First-principles data

cubic double perovskite Sr2MgMoO6, at p = 7.5 GPa
functional: PET-MAD-S 1.6+D3(BJ) (machine-learned potential)
average volume per atom: 12 Å3/atom
experiment: Sr2MgMoO6 (P-1) at ambient pressure: volume 12.29 Å³/atom (diffraction)